DFT results

ilmenite-type nickel titanium oxide by MS2 (remark: without LO-TO splitting) => ω_max(Γ) 688 cm-1; vs experimental value: highest zone-centre phonon = 705 cm⁻¹ (powder, Raman spectroscopy)
magnetite (ferrosoferric oxide) [Fd3̄m] by PBEsol, harmonic, on the crystal relaxed again in that (remark: without LO-TO splitting) => ω_max(Γ) 625 cm-1; vs experimental value: highest zone-centre phonon = 667 cm⁻¹ (magnetite (inverse spinel), micro-Raman)
alpha-gallium(II) telluride by DFT (LDA) (remark: without LO-TO splitting) => ω_max(Γ) 283 cm-1; vs experimental value: highest zone-centre phonon = 284 cm⁻¹ (Raman scattering)
strontium hexaferrite (SrFe₁₂O₁₉) by revPBE+D3 (remark: D3 may have made this false; without LO-TO splitting) => ω_max(Γ) 617 cm-1; vs experimental value: SrFe12O19 (hexagonal M-type hexaferrite, P63/mmc): highest zone-centre phonon = 734 cm⁻¹ (film, 300 K, Raman)
beta-lead difluoride by revTPSS (remark: without LO-TO splitting) => ω_max(Γ) 244 cm-1; vs experimental value: highest zone-centre phonon = 257 cm⁻¹ (300 K, Raman scattering)
α-MoO3 [Pnma] by r2SCAN+D3 (remark: D3 may have made this false; without LO-TO splitting) => ω_max(Γ) 1061 cm-1; vs experimental value: highest zone-centre phonon = 996 cm⁻¹ (298 K, b_u Mo-O1 stretch, infrared spectroscopy)
perovskite potassium magnesium trifluoride [Pm3̄m] by vdW-DF-cx (remark: without LO-TO splitting) => ω_max(Γ) 454 cm-1; vs experimental value: highest zone-centre phonon = 457 cm⁻¹ (at room temperature, by far-infrared reflectivity, on a single crystal)
rock-salt RbF [Fm-3m] by BLYP (remark: without LO-TO splitting) => ω_max(Γ) 128 cm-1; vs experimental value: highest zone-centre phonon = 156 cm⁻¹ (far-infrared reflection)
dimercury dichloride [I4/mmm] by r2SCANh (remark: without LO-TO splitting) => ω_max(Γ) 275 cm-1; vs experimental value: highest zone-centre phonon = 270 cm⁻¹ (A1g symmetric Hg-Cl stretch, Raman)
dicopper tin trisulfide [Cc] by OFR2 (remark: without LO-TO splitting) => ω_max(Γ) 347 cm-1
stibnite antimony(III) sulfide by B3LYP (remark: without LO-TO splitting) => ω_max(Γ) 353 cm-1
LaVO4 [P21/c] by r2SCAN+rVV10 (remark: without LO-TO splitting) => ω_max(Γ) 900 cm-1; vs experimental value: highest zone-centre phonon = 881 cm⁻¹ (monazite, infrared)